Computed values

Ba₂Cu₃O₇Sc in Pmmm, No. 47, at 4 GPa / PBEsol / longest Cu bond length in the first coordination shell 1.921 Å / ΔV/V -2.898 %
AuCu3-type In₃Sc / PBEsol (remark: doubtful) / average band velocity magnitude at EF 5.745 10⁵ m/s
AlFe₂MnO₆ in P4/mmm, No. 123, at 8 GPa / PBE / cell parameter a 3.622 Å / length of lattice vector c 7.304 Å / density ρ 5.017 g/cc / average distance from each atom to its closest neighbor 1.928 Å / average of the 12 shortest interatomic distances from the Fe site 2.578 Å
GeSe, 2D form, ε_biax = -3% in plane / PBE / EA 3.73 eV
C₃Ge₂Pb₅ in P3m1, No. 156 / PET-MAD-S 1.6 (machine-learned potential) (remark: without LO-TO splitting) / ω_max(Γ) 488 1/cm
AlGa₆InN₈ in Cm, No. 8, +3% strain along [100], no Poisson relaxation / PBEsol / effective mass of electrons 0.15 m0
GeSi₇Ti₈ in P2/m, No. 10, -2.4% [100] uniaxial strain / PBE / average volume per atom 14.7 Å^3/atom
BaO₆SrZr₂ in P4/mmm, No. 123, +0.75% (001) biaxial strain / PBE / cell parameter a 4.237 Å / length of lattice vector c 8.379 Å / density ρ 5.558 g/cc / average distance from each atom to its closest neighbor 2.273 Å / shortest Sr–neighbor distance in the first coordination shell 2.940 Å / longest Sr bond length in the first coordination shell 2.996 Å
CrMo2N3 in P-3m1 / MACE-MPA-0 (machine-learned potential) / elastic stiffness coefficient c44 191.3 GPa / Poisson's ratio νH in the Hill approximation 0.299 / longitudinal sound velocity vl (polycrystalline) 8.952 km/s / isotropic aggregate VS 4.796 km/s / Debye temperature from elastic constants 752.7 K
N₃Nb₂Ta in Amm2, No. 38 / PBEsol / mean density of states in a window of roughly ±0.2 eV centred on EF 0.088 states/eV per atom
C₇Si₆Sn in I4̄m2, No. 119 / PBE / cell parameter a 3.161 Å / length of lattice vector c 31.47 Å / density ρ 3.921 g/cc / average distance from each atom to its closest neighbor 1.923 Å
ClO₄PY₄ in C2/m, No. 12 / RPBE / calculated band gap 0.87 eV
InGa2P3 in R3, at 3 GPa / PBE / directional harmonic mean hole mass ⟨1/mh*⟩⁻¹ 0.232 m0
antifluorite CMg₂, -2.4% [001] uniaxial strain / PET-MAD-S 1.6+D3(BJ) (machine-learned potential) / average volume per atom 12.8 Å^3/atom
LaGaSc2O6 in R3 / HSE06 / calculated band gap 6.12 eV
cubic Bi₂Pt / r2SCAN / average volume per atom 25.9 Å^3/atom; vs measured: volume 25.09 Å³/atom (diffraction)
hcp Y in P63/mmc, +1.2% biaxial strain in the (0001) plane / MEAM (force field) / lowest zone-center optical phonon frequency (negative if imaginary) 99.00 1/cm
Al₂CuTi in R3m, No. 160 / EAM (force field) (remark: without LO-TO splitting) / ω_max(Γ) 292 1/cm
full-Heusler GeMnNi₂ / PBEsol / cell parameter a 5.715 Å / density ρ 8.716 g/cc / average distance from each atom to its closest neighbor 2.475 Å / shortest Ge–neighbor distance in the first coordination shell 2.475 Å / longest Ge bond length in the first coordination shell 2.475 Å; vs measured: a = 5.822 Å (L2_1 Heusler, cubic, 300 K, x-ray diffraction)
Rh2O3(II)-type In₂O₃, -3.6% [001] uniaxial strain / r2SCAN / effective mass of electrons 0.18 m0; vs measured: unstrained In2O3 (cubic, Ia-3): electron mass 0.3 m_e
Br₂CuHNa in Pmmm, No. 47, at 5 GPa / PET-OMat-S (machine-learned potential) / average volume per atom 17.1 Å^3/atom
Fe₃Mn₄O₁₂Pb in R3̄, No. 148 / r2SCAN / magnetic moment 0.00 μB/atom
Pb₂SSe in Pmm2, No. 25, +0.5% [010] uniaxial strain / WC (remark: doubtful) / strain energy per atom 0.304 meV per atom / uniaxial stress σ (positive in tension) 0.694 GPa
BFeNb in P6̄2m, No. 189 / PBEsol (remark: doubtful) / spin polarisation of the electronic states near the Fermi level -0.49 % / largest single-site spin moment (m_max) 0.048 μ_B